crystal	symmetry	system	method	remark	result	measured
ThAl	Cmcm	+1.2% uniaxial strain along [100]	AM05	-	cell volume per atom 26.0 Å3/atom	-
MgPd2Sr2	C2/c	-	rev-vdW-DF2	-	average DOS within approximately ±0.2 eV of the Fermi level 0.428 states/eV per atom	-
Co6Ru	Cmcm	-	DFT (r2SCAN)	doubtful: it includes the strain energy of another functional's geometry	enthalpy of formation 0.32 eV atom⁻¹	-
S	P3121	-	PBE+D3(BJ)	-	total-energy difference E − E_Pm-3m -393.1 meV/atom	-
zinc-blende indium monobismuthide	-	-	DFT (r2SCAN)	-	cell volume per atom 38.6 Å3/atom	InBi (P4/nmm): volume = 29.88 Å³/atom (diffraction)
WMoS4	P-6m2	on the lattice of WMoSe4	optB88-vdW	-	calculated minimum direct band gap 1.052 eV	unstrained Mo0.5W0.5S2 (alloy, P63/mmc): smallest direct gap = 1.86 eV (300 K, A exciton transition energy, exciton binding not added)
ReVSTe3	P3m1	at 2 GPa	PBE+D3(BJ)	-	cell volume per atom 20.2 Å3/atom	-
Ge3Se2S4	P-1	-	GLLB-SC	-	calculated minimum direct band gap 1.028 eV	-
CuPt-ordered GaInSb2	R3m	-	PET-MAD-S 1.6 (machine-learned potential)	without LO-TO splitting	highest optical phonon frequency at Γ 205 1/cm	-
SiZrO4	I-4m2	-1.2% biaxial strain in the (001) plane	PBE0@PBE	-	calculated minimum direct band gap 5.894 eV	-
CoNiAl2	Pmc21	-	DFT (PBEsol)	-	enthalpy of formation -0.48 eV atom⁻¹	-
NiPdFe2B4	Pm	-	DFT (LDA)	-	enthalpy of formation -0.32 eV atom⁻¹	-
MgAl	P4/mmm	-	DFT (PBEsol)	-	cell volume per atom 18.9 Å3/atom	-
orthorhombic iron monoselenide	Cmme	+1.5% biaxial strain in the (001) plane, other dimensions held	rVV10	-	average DOS within approximately ±0.4 eV of the Fermi level 0.651 states/eV per atom; maximum local spin moment 2.015 μB; total energy per atom referenced to zero strain 1.862 meV/atom; direction-averaged in-plane stress σip (positive for tension) 1.050 GPa	-
WZ indium monophosphide	-	-1% biaxial strain in the (11-20) plane	PBE+D3	-	average electron effective mass 0.06 m_0	InP (P63mc): electron mass = 0.078 m_e (nanostructure, along c, magneto-photoluminescence up to 29 T)
C15 BiAu2	-	at 0.5 GPa	PET-OMAD-S (machine-learned potential)	without LO-TO splitting	highest optical phonon frequency at Γ 190 1/cm	-
ScAuO2	R-3m	-	DFT (PBE)	-	calculated minimum direct band gap 1.786 eV	-
Fe6V7	R-3m	-	PET-OMat-S (machine-learned potential)	-	G_VRH 69.70 GPa; aggregate Young's modulus Y (VRH) 183.5 GPa; elastic constant C11 302.5 GPa; elastic constant C12 135.6 GPa; elastic constant C13 110.6 GPa; elastic constant C33 212.6 GPa	-
Sn2SSe	P4/nmm	on the lattice of Pb2SSe	optB86b-vdW	doubtful: a control may not isolate what it is meant to, or may not be quite as described	calculated Eg 0.39 eV	-
hcp scandium	P63/mmc	-	DFT (PBEsol)	-	wavenumber of the lowest-lying optical phonon at the Brillouin zone centre (negative if imaginary) 135.8 1/cm	-
CoTiLa2O6	Fm-3m	-	DFT (LDA)	-	magnetization M 0.10 μB per atom	-
SnPbTe2	P4/mmm	+0.75% uniaxial strain along [100]	DFT (PBEsol)	without LO-TO splitting	highest optical phonon frequency at Γ 87 1/cm	unstrained Pb0.5Sn0.5Te (alloy, cubic rocksalt, Fm-3m): highest zone-centre phonon = 29.04 cm⁻¹ (5 K, inelastic neutron scattering)
NbCoCu	Imma	-1.2% uniaxial strain along [001]	SevenNet-0 (machine-learned potential)	-	cell volume per atom 13.1 Å3/atom	-
Ga2Pb2Te5	P-3m1	-	rVV10	-	enthalpy of formation -0.21 eV atom⁻¹	-
Ba4TeSe3	Pm-3m	-	MACE-MPA-0 (machine-learned potential)	-	wavenumber of the lowest-lying optical phonon at the Brillouin zone centre (negative if imaginary) 45.40 1/cm	-
ScTaO4	I-4m2	-	GW (G0W0@PBE)	-	calculated Eg 4.21 eV	-
Zn3Sr2BaO6	C2	-	DFT (PBEsol)	doubtful: it includes the strain energy of another functional's geometry	enthalpy of formation -2.09 eV atom⁻¹	-
CoPt2Fe	P4/mmm	-	DFT (LDA)	-	N(EF) 0.860 states/eV per atom; average Fermi velocity 3.572 10⁵ m/s; near-EF spin polarization -49.38 %; maximum local spin moment 2.929 μB	-
Sn2AuAg5	Amm2	-	DFT (PBE)	doubtful: it includes the strain energy of another functional's geometry	enthalpy of formation 0.02 eV atom⁻¹	-
CuAu-ordered Ga2PAs	-	-	GFN1-xTB (tight binding)	-	cell volume per atom 23.2 Å3/atom	-
osbornite (titanium(III) nitride)	-	+3% shear strain between [001] and [110]	MEAM (force field)	without LO-TO splitting	highest optical phonon frequency at Γ 546 1/cm	-
beta-tridymite SiO2	P63/mmc	at 4 GPa	PBE+D3(BJ)	-	calculated Eg 5.49 eV	SiO2 (amorphous) at ambient pressure: band gap = 9.3 eV (photoconductivity)